In3GaS4 (P3m1); PBE0@PBE; calculated energy gap 2.29 eV
4H-SiC, -1.5% biaxial strain in the (10-10) plane, other dimensions held; HSE06@PBE; calculated energy gap 3.15 eV; vs expt.: unstrained SiC (4H, P63mc): band gap 3.27 eV (298 K)
hexagonal BN; HSE03; calculated energy gap 4.54 eV; vs expt.: band gap 6.4 eV (hexagonal, approximate)
orthorhombic TiPbO₄ (No. 65), +1.2% biaxial strain in the (001) plane; HSE06; calculated energy gap 2.33 eV
half-Heusler MnPtSn (F-43m), at 12 GPa; PBE; calculated energy gap 0.00 eV
tetragonal Hf₂LaNaO₆ (No. 121), -1% biaxial strain in the (110) plane; PBE; calculated energy gap 3.93 eV
monoclinic ordered Hf₁.₅Zr₁.₅N₂ (No. 12), +3% uniaxial strain along [001]; PBE; calculated energy gap 0.00 eV
MgO; PBE0@PBE; calculated energy gap 7.20 eV; vs expt.: band gap 7.8 eV